{"formula": "dichromium boride", "sg": "#70", "case": "(001) in-plane biaxial strain of +2.4%", "xc": "r2SCAN", "unit-cell parameter a [Å]": 4.290, "unit-cell parameter b [Å]": 7.468, "length of lattice vector c [Å]": 14.32, "mass density [g cm⁻³]": 6.646, "nearest-neighbor distance averaged over all atoms [Å]": 2.185, "shortest bond length from B to its first coordination sphere [Å]": 2.153, "lab value": "Cr2B (Fddd): a = 4.261, b = 7.402, c = 14.704 Å (powder, X-ray diffraction, on the paper's own axes); unstrained Cr2B (orthorhombic, Fddd): density = 6.53 g/cm³ (calculated from the unit cell)"}